[r2SCAN+rVV10] Sr3Bi2Te2S4 (#166): computed smallest direct gap including spin–orbit coupling (SOC) = 0.44 eV
[r2SCAN] Ta2O5 (P2/m): computed smallest direct gap including spin–orbit coupling (SOC) = 2.99 eV [experiment: Ta2O5 (Amm2): band gap = 4.0 eV (powder, diffuse reflectance)]
[r2SCAN+rVV10] Tl2POF5 (I4mm): computed smallest direct gap including spin–orbit coupling (SOC) = 3.52 eV
[r2SCAN] Ra(OH)Br (#62): computed smallest direct gap including spin–orbit coupling (SOC) = 4.48 eV
[r2SCAN] MgNb2Ir3Sb3 (magnesium niobium iridium antimonide) (#9): computed smallest direct gap including spin–orbit coupling (SOC) = 0.80 eV
[r2SCAN+rVV10] Cs2HgSb4S8 (#2): computed smallest direct gap including spin–orbit coupling (SOC) = 1.99 eV
[r2SCAN+rVV10] TlPb3Br7 (thallium lead bromide) (#12): computed smallest direct gap including spin–orbit coupling (SOC) = 2.49 eV
[r2SCAN] HfPtSi (hafnium platinum silicide) (#216): computed smallest direct gap including spin–orbit coupling (SOC) = 2.45 eV